Compound  Space group  measured  Method  Remark  Result
Li2MnF5  C2/c  -  GGA-PBE  -  bulk modulus 47 GPa
AgFe2KTe4  P2  -  HSE  -  calculated band gap 0.55 eV
Co2NbPt  P4/mmm  -  r2SCAN+rVV10  -  magnetic moment 0.23 μB/atom
CrMnSe2  C2/m  -  r²SCAN  -  magnetic moment 0.00 μB/atom
B2GeO5  C222_1  -  GGA-PBE  -  volume 15.2 Å³/atom
F3LiPb  P6_3mc  -  r2SCAN+rVV10  -  magnetic moment 0.00 μB/atom
AgCoS2  P63/mmc  -  r2SCAN+rVV10  -  volume 16.9 Å³/atom
BiCdF6  R-3  -  r²SCAN  -  density 5.13 g/cm³; energy above competing phases 55 meV/atom; cohesive energy 3.34 eV/atom; states at Fermi level 0.32 per eV per atom
AsCaCr  Pnma  -  r²SCAN  -  density 4.45 g/cm³; energy above competing phases 48 meV/atom; cohesive energy 3.63 eV/atom; states at Fermi level 0.01 per eV per atom
CoRuSi2Y  I-4m2  -  r²SCAN  -  magnetic moment 0.00 μB/atom
Ga4SSe3  P3m1  -  HSE  -  calculated least direct gap 2.11 eV
F3Y  Pm-3m  -  r²SCAN  -  magnetic moment 0.00 μB/atom
AlN4NaSi2  P2_1  -  r²SCAN  -  density 3.18 g/cm³; cohesive energy 5.32 eV/atom
BeF3H  P2_12_12_1  -  GGA-PBE  -  volume 14.8 Å³/atom
F6NbSr  Fm-3m  -  r²SCAN  -  formation energy -3.62 eV/atom
Cl6CuMnRb2  P4_2/mnm  -  GGA-PBE  -  density 3.16 g/cm³; cohesive energy 3.10 eV/atom
Co2H6HfTa  Amm2  -  r²SCAN  -  formation energy -0.24 eV/atom
MnCo3C  Pm-3m  -  r²SCAN  -  largest atomic moment 3.89 μB; magnetisation 1.70 T; size of the spin polarisation at Fermi level 56 %; lead of parallel spins over the best other order 71 meV per magnetic atom
NaRbS  P4/nmm  volume = 27.78 Å³/atom (diffraction)  r2SCAN+rVV10  -  volume 27.2 Å³/atom
ZrNi4As2  P42/mnm  -  GGA-PBE  -  formation energy -0.55 eV/atom
beta-BLuO3  -  BLuO3 (phase not stated): density = 6.9 g/cm³  r2SCAN0  -  calculated least direct gap 8.54 eV; density 6.94 g/cm³; energy above competing phases 22 meV/atom
CrO3Ti  Cc  -  r2SCAN+U  the magnetic order is undecided  largest atomic moment 2.37 μB; magnetisation 0.46 T; lead of parallel spins over the best other order -39 meV per magnetic atom
CuPtO2  I4122  -  r²SCAN  -  largest atomic moment 0.59 μB; magnetisation 0.00 T; lead of parallel spins over the best other order -21 meV per magnetic atom
AsCsF6  F-43m  -  DD-r2SCANH with spin-orbit coupling  -  excess of the least direct gap over the band gap by DD-r2SCANH 0.04 eV
Ag3CuSc4  Im-3m  -  GGA-PBE  -  density 6.00 g/cm³; energy above competing phases 17 meV/atom; cohesive energy 3.72 eV/atom; states at Fermi level 0.75 per eV per atom
Cs2Pt3Se4  Fmmm  -  HSEsol  -  formation energy -0.89 eV/atom
ClH4P  P6_3mc  ClH4P (phase not stated): formation enthalpy = -145 kJ/mol  r2SCAN+D4  -  formation energy -0.27 eV/atom
Cu2O5S  Fddd  Cu2O5S (C2/m): volume = 11.94 Å³/atom (diffraction)  r²SCAN  -  volume 11.1 Å³/atom
Mg3Pd  P6_3/mmc  -  GGA-PBE  -  density 3.76 g/cm³; energy above competing phases 19 meV/atom; cohesive energy 2.46 eV/atom; states at Fermi level 0.48 per eV per atom
CrLaN3  C2/c  -  r²SCAN  -  density 5.21 g/cm³; energy above competing phases 156 meV/atom; cohesive energy 5.32 eV/atom
As2F12Mn  I-42d  -  r2SCAN+U  -  formation energy -2.44 eV/atom
BaPb3  P6_3/mmc  -  r²SCAN  -  volume 34.5 Å³/atom